{"formula": "cubic perovskite cesium cadmium trichloride", "case": "biaxially strained by +2% in the (001) plane", "xc": "DFT (PBEsol)", "calculated VBM–CBM gap [eV]": 1.57, "lab value": "unstrained CsCdCl3 (P63/mmc): optical gap = 4.75 eV (optical absorption)"}
{"formula": "CrVO3", "sg": "R32, No. 155", "case": "biaxially strained by +1% in the (0001) plane", "xc": "DFT (PBE)", "(0001) out-of-plane strain [%]": -1.031}
{"formula": "pyrophanite (manganese metatitanate)", "sg": "R-3, No. 148", "case": "biaxially strained by -4.5% in the (0001) plane", "xc": "r2SCAN meta-GGA", "hole conductivity effective mass (directional harmonic mean) [m_e]": 2.103, "maximum spin magnetic moment on a single atom [Bohr magnetons]": 4.370, "energy relative to the unstrained structure [meV per atom]": 53.65, "mean in-plane stress σ_∥ (positive = tensile) [GPa]": -17.99, "lab value": "unstrained MnTiO3 (trigonal, R-3): ordered moment = 4.55 μB (for Mn, 4.2 K)"}
{"formula": "Si3CGe2", "sg": "P3m1, No. 156", "case": "biaxially strained by +1% in the (0001) plane", "xc": "MACE-MPA-0 (machine-learned potential)", "energy relative to the unstrained structure [meV per atom]": 1.392, "mean in-plane stress σ_∥ (positive = tensile) [GPa]": 1.248}